First-principles data

KInTe2 (100) [#140], thickness t = 17.1 Å | PBEsol+D3 | ionization energy: 5.4 eV
BaSn2Te3 [P-3m1], (11-20) surface, 9.2 Å film | optB88-vdW | ionization energy: 4.2 eV
InAl4N5 [I-4] | r²SCAN+SOC (remark: doubtful) | directionally averaged hole effective mass (harmonic mean): 0.650 m_e
NbV4Pt5 [#123] | DFT (r2SCAN) | heat of formation: -0.6 eV/atom
Mg2CdZn3Te6 [P1], Au substituting for Mg (site 2 of 2), 1 in 4 | PET-OMat-S (machine-learned potential) | substitution energy E_sub: 1.9 eV
scandium thiophosphate, neutral missing sulfur atom (v_S) (site 2 of 4) in a sheet, 36-atom supercell | BEEF-vdW (remark: doubtful) | conduction band minimum below the vacuum level: 4.8 eV
MgSc4Al5 [P4/mmm], (110) surface, 8.9 Å film | HSE12s | work function: 3.7 eV
Mg2HfPt3 [#164] | DFT (r2SCAN) | V/N: 17 Å³/atom
SnGe3Si [Cm] | hybrid DFT (HSE06) | calculated largest spacing between adjacent energy levels near the Fermi level: 0.646 eV | calculated E_gap (HOMO-LUMO): 0.646 eV
Y5Pd2Ag [#69] | MS1 | near-Fermi-level density of states (DOS, window half-width ≈ 0.4 eV): 1.038 states/eV per atom
Rh8Co [#139] | DFT-LDA (remark: not the ground state) | net spin moment: 0.1 μ_B/atom
KAuBr6 [#2] | M06-SX | calculated largest spacing between adjacent energy levels near the Fermi level: 2.670 eV | calculated E_gap (HOMO-LUMO): 2.670 eV
magnesium iron hydride [#225] | DFT (r2SCAN) | unit-cell edge length a: 6.345 Å; vs expt.: a = 6.446 Å (K2PtCl6 type)
orthorhombic cadmium metastannate, substitutional selenium on the oxygen site (Se_O) (3-fold site), x_Se = 4.17% | PBE0 | calculated largest spacing between adjacent energy levels near the Fermi level: 2.338 eV | calculated E_gap (HOMO-LUMO): 2.338 eV; vs expt.: undoped CdSnO3 (Pnma): optical gap 3.0 eV (at an unstated temperature)
Cd2Hg2ZnS5 [#22], substitutional gallium on the mercury site (Ga_Hg), site fraction 1/6 | DFT (r2SCAN) | unit-cell edge length a: 5.771 Å | unit cell dimension b: 5.789 Å | unit cell dimension c: 28.99 Å | doped-site bond distance d_avg, averaged over the 4 nearest neighbours: 2.314 Å | per-atom volume change ΔV/V0: -0.571 %
Cu3AsS4 [#215], substitutional zinc on the arsenic site (Zn_As), site fraction 1/8 | DFT (PBEsol) | substitution energy E_sub: -1.0 eV
CaAg2S2 (11-20) [#164], thickness t = 4.1 Å | r²SCAN+SOC (remark: doubtful: it includes the strain energy of another functional's geometry) | surface energy per unit area: 0.6 J/m²
BaCuAs [Cmcm] | DFT (r2SCAN) | unit-cell edge length a: 4.341 Å | unit cell dimension b: 7.517 Å | unit cell dimension c: 9.238 Å | density: 6.077 g/cm3 | ⟨dNN⟩: 2.806 Å | Cu–neighbour distance averaged over the 3 closest atoms: 2.506 Å
CaZnO2 (001) [#62], thickness t = 16.0 Å | hybrid DFT (HSE06) | calculated Eg^dir: 3.255 eV
ScPtAg [P21/m] | hybrid DFT (HSE06) | near-Fermi-level density of states (DOS, window half-width ≈ 0.4 eV): 0.412 states/eV per atom
Pd2Co8Ni [#12] | HSE03 | net spin moment: 1.6 μ_B/atom
ScAl4N5 [#119], substitutional erbium on the scandium site (Er_Sc), site fraction 1/5 | DFT (PBEsol) | substitution energy E_sub: 1.3 eV
Li2In2SiS6 [#9], neutral missing sulfur atom (v_S) (site 6 of 6), 44 atoms per supercell, pure elements as reference | r²SCAN+SOC (remark: doubtful: it includes the strain energy of another functional's geometry) | defect formation energy: 2.5 eV
CaRhGe3 [#107], substitutional zirconium on the calcium site (Zr_Ca), site fraction 1/5 | hybrid DFT (HSE06) | near-Fermi-level density of states (DOS, window half-width ≈ 0.4 eV): 0.254 states/eV per atom